C15 CaNi2
functional: PET-OMat-S (machine-learned potential)
heat of formation: -0.19 eV atom⁻¹

Pb2SnS2Se [P-3m1]
functional: LDA
heat of formation: -0.55 eV atom⁻¹

Au2PdSn [P-6m2]
functional: LDA
heat of formation: -0.01 eV atom⁻¹

C40 CrSi2 [P6222]
functional: LDA
remark: doubtful: it includes the strain energy of another functional's geometry
heat of formation: -0.45 eV atom⁻¹
experimental value: formation enthalpy -100.5 kJ/mol (hexagonal, 298 K)

LaScInN3 [I4mm]
functional: r²SCAN
remark: doubtful: it includes the strain energy of another functional's geometry
heat of formation: -1.12 eV atom⁻¹

RuCuAl2 [P4/mmm]
functional: GGA-PBEsol
heat of formation: -0.51 eV atom⁻¹

ilmenite-type magnesium metagermanate
functional: LDA
heat of formation: -2.51 eV atom⁻¹
experimental value: MgGeO3 (phase not stated): formation enthalpy -1208.3 kJ/mol (298 K)

KScTe2 [R-3m]
functional: GGA-PBEsol
heat of formation: -1.24 eV atom⁻¹

YTiGa [P4/nmm]
functional: PET-OMat-S (machine-learned potential)
heat of formation: -0.43 eV atom⁻¹

MgZnSe2 [R-3m]
functional: GGA-PBEsol
heat of formation: -0.81 eV atom⁻¹

AuCu3-type lanthanum tristannide
functional: revPBE
heat of formation: -0.50 eV atom⁻¹
experimental value: formation enthalpy -242.8 kJ/mol (powder, direct calorimetry)

Sc3BPb [Pm-3m]
functional: PET-OMAD-S (machine-learned potential)
heat of formation: -0.55 eV atom⁻¹